Calculated properties

rVV10 predicts that orthorhombic Sb$_2$Se$_3$ ((010)-plane biaxial strain: -3%) has a cell volume per atom of 28 A^3/atom. As measured, unstrained Sb2Se3 (Pnma) has a volume of 26.92 Å³/atom (diffraction).